Calculated properties

According to DFT-LDA, Co3GaAl2 (P4/mmm) has a formation energy of -0.6 eV/atom.
According to RPA@r²SCAN, VPd2Cu (P4/mmm) has a formation energy of -0.2 eV/atom.
According to rVV10, Ge2Bi2TeSe5 (Cm) has a formation energy of -0.3 eV/atom.
According to r2SCAN meta-GGA, Li2ClBr (I-42d) has a formation energy of -1.9 eV/atom.
At the MACE-MPA-0 (machine-learned potential) level, Na2CdSnS4 (I-4) shows a formation energy of -0.8 eV/atom.
At the vdW-DF2 level, Zr2PtH2 (I4/mmm) shows a formation energy of -0.7 eV/atom.
According to DFT-LDA, Cu2CdSiS2Te2 (C2) has a formation energy of -0.4 eV/atom.
At the r2SCAN meta-GGA level, K3Pr2YS6 (C2/m) shows a formation energy of -2.2 eV/atom.
At the r2SCAN meta-GGA level, Na3BiSe4 (Cmmm) (remark: doubtful: it relaxed to a cell whose proportions differ from the given one's by over 8%) shows a formation energy of -0.7 eV/atom.
At the r2SCAN meta-GGA level, RbFeO3 (R-3m) shows a formation energy of -1.3 eV/atom.
At the DFT-LDA level, ordered Mg0.75Zn0.25S (R-3m) shows a formation energy of -1.3 eV/atom.
According to HSE06 hybrid DFT, CsAgF5 (C2/m) has a formation energy of -1.4 eV/atom.
Measurements on Ti2N (P42/mnm) find a formation enthalpy of -397.4 kJ/mol, or -1.373 eV/atom (handbook value quoted as experimental). According to HSE06 hybrid DFT, Ti2N (P63/mmc) has a formation energy of -0.9 eV/atom.
According to HSE06+D3(BJ), TiSn2S6 (C2/m) has a formation energy of -0.9 eV/atom.
According to PET-OMAD-S (machine-learned potential), SnGe2STe2 (P3m1) has a formation energy of -0.2 eV/atom.
According to r2SCAN meta-GGA, In2SbAlP3As (Pm) has a formation energy of -0.2 eV/atom.